DFT results

rutile nickel fluoride
functional: r²SCAN+U
volume: 11.2 Å³/atom
experiment: volume 11.11 Å³/atom (diffraction)

monoclinic CrCoF₆ in P2₁/c
functional: r²SCAN+U
volume: 11.8 Å³/atom

triclinic NiLaF₇ in P1̄
functional: r2SCAN meta-GGA
volume: 11.4 Å³/atom

hexagonal SrLiP in P6₃/mmc
functional: HSEsol
volume: 21.5 Å³/atom

rhombohedral As₂Te₂Se in R3m
functional: r²SCAN+D4
volume: 26.4 Å³/atom

tetragonal Be₂Ir₂U in I4/mmm
functional: r2SCAN meta-GGA
volume: 15.2 Å³/atom

LaNiO3 in I4/mcm
functional: r²SCAN+U
volume: 11.3 Å³/atom
experiment: LaNiO3 (R-3c): volume 11.30 Å³/atom (diffraction)

tetragonal La₂BCO₂ in I4mm
functional: r2SCAN meta-GGA
volume: 17.7 Å³/atom

orthorhombic FeScSi in Pnma
functional: DFT (PBE)
volume: 14.7 Å³/atom

tetragonal Cr₈CuLi₃Se₁₆ in P4̄m2
functional: r2SCAN meta-GGA
volume: 20.5 Å³/atom

tetragonal Sr₃La₂Al₂O₁₀ in I4/mmm
functional: r2SCAN meta-GGA
volume: 13.1 Å³/atom

rhombohedral Mn₄Co₃O₈ in R3̄m
functional: r²SCAN+U
volume: 10.7 Å³/atom

orthorhombic InHgCa in Pnma
functional: r2SCAN meta-GGA
volume: 25.9 Å³/atom

BaNbS3 in P63/mmc
functional: r²SCAN+rVV10
volume: 23.2 Å³/atom

monoclinic Co₂Np₃Si₄ in C2/m
functional: r2SCAN meta-GGA
volume: 17.9 Å³/atom

tetragonal Bi₃SrO₄Cl₃ in I4mm
functional: HSE06+D3
volume: 18.2 Å³/atom

orthorhombic Al₄NiSc in Cmcm
functional: DFT (PBE)
volume: 16.3 Å³/atom

orthorhombic ScCuBaTe₃ in Cmcm
functional: r2SCAN meta-GGA
volume: 29.6 Å³/atom

cubic RhNi₆O₈ in Fm3̄m
functional: r²SCAN+U
volume: 9.8 Å³/atom

Rh2FeSn in Fm-3m
functional: r2SCAN meta-GGA
volume: 15.0 Å³/atom

rhombohedral SnPt₂Li₆ in R3̄m
functional: r2SCAN meta-GGA
volume: 14.7 Å³/atom

hexagonal PdNpSb in P6₃mc
functional: DFT (PBE)
volume: 23.3 Å³/atom

trigonal Co₅Y in P3̄m1
functional: r2SCAN meta-GGA
volume: 14.5 Å³/atom
experiment: Co5Y (P6/mmm): volume 13.88 Å³/atom (diffraction)

rhombohedral Pb₃TlMg₃Tm in R3̄m
functional: r2SCAN meta-GGA
volume: 26.1 Å³/atom